Compound; Space group; Case; lab value; Theory; Remark; Result
Ti4HgPbC2; P-6m2; -1% biaxial strain in the (11-20) plane; -; PBEsol; -; mean atomic volume 15 Å³ per atom
tungsten(IV) sulfide; -; 2D sheet; -; r²SCAN; -; CBM depth below vacuum 4.0 eV
monoclinic In₄NPAs₂; Pm; -; -; PBE; -; mean atomic volume 25 Å³ per atom
trigonal MgZnSSe; P3m1; uniaxially strained by +1.6% along [0001], zero transverse strain; -; PBEsol0; -; calculated lowest direct band-gap energy E_dir 3.543 eV
rhombohedral Ba₂LaSbO₆; R-3; under biaxial strain of -1% in the (0001) plane; -; PBE; -; "mh* (harmonic average over directions) 8.035 mₑ; strain energy per atom 1.966 meV/atom; average in-plane stress (tensile positive) -1.909 GPa"
zinc-blende GaSb; F-43m; +0.8% uniaxial strain along [001]; unstrained GaSb (zinc blende, F-43m): band gap = 0.72 eV (300 K, optical absorption); LDA; -; calculated energy band gap 0.0 eV
trigonal molybdenum tin silicide (MoSnSi); P3₂12; -; -; r²SCAN+D3(BJ); -; mean atomic volume 16 Å³ per atom
hexagonal SbInS₂; P-6m2; -; -; PBE; -; E_form 0.0 eV/atom
monoclinic indium gallium aluminum nitride (In₃GaAl₂N₆); Cm; -; -; HSE06@PBE; -; calculated energy band gap 2.0 eV
tin platinum telluride (SnPtTe₄); -; 2D sheet; -; PBE; doubtful: it includes the strain energy of another functional's geometry; E_form -0.2 eV/atom
orthorhombic Sn₂SbTaO₆; Pmm2; -; -; revTPSS; -; calculated lowest direct band-gap energy E_dir 1.081 eV
monoclinic PNbS₅; Pm; -; -; PBE; -; mean atomic volume 29 Å³ per atom
rhombohedral BiFeO3; R3c; at 10 GPa; BiFeO3 (perovskite): saturation moment per atom = 0.01 μB (in a saturating field, 5 K, weak ferromagnetism of canted antiferromagnet, epitaxial film, SQUID magnetometry); LDA+U; -; magnetic moment 0.0 μB per atom
cubic barium strontium zirconium oxide (BaSrZr₂O₆); Fm-3m; -; -; r²SCAN; -; E_form -3.6 eV/atom
GaAlAs2; P3m1; on the lattice of GaAlP2; -; HSE06@PBE; -; calculated energy band gap 1.8 eV
2H-carborundum; -; under biaxial strain of +2% in the (0001) plane; unstrained SiC (P63mc): volume = 10.34 Å³/atom (diffraction); PBE; -; mean atomic volume 11 Å³ per atom
rhombohedral Cu₃Zn₂ intermetallic; R-3m; -; -; PBE; -; mean atomic volume 13 Å³ per atom
tetragonal potassium lanthanum hafnium oxide (KLaHf₂O₆); P4/mmm; -; -; HSE06; -; calculated lowest direct band-gap energy E_dir 5.215 eV
CSi7; Pm; -; -; r²SCAN; -; "shortest C–neighbor distance in the first coordination shell 1.944 Å; longest center-to-vertex distance in the C coordination polyhedron 2.096 Å"
hexagonal ZnLa₂P₂Te; P-6m2; under biaxial strain of -0.75% in the (0001) plane; -; PBE; -; lowest optical-branch frequency at the BZ center (negative for an imaginary mode) 36.26 1/cm
cubic Pd₃Li intermetallic; Pm-3m; -; -; revPBE; -; lowest optical-branch frequency at the BZ center (negative for an imaginary mode) 128.9 1/cm
GeSi3; R3m; -2.4% biaxial strain in the (0001) plane; -; MACE-MPA-0 (machine-learned potential); -; lowest optical-branch frequency at the BZ center (negative for an imaginary mode) 101.1 1/cm
monoclinic Y₂TaAsO₈; Cm; -; -; PW91; -; calculated lowest direct band-gap energy E_dir 3.172 eV
TaV5N6; P-6m2; -; -; PBE; -; electronic density of states near the Fermi level (within about 0.4 eV) 0.200 states/eV per atom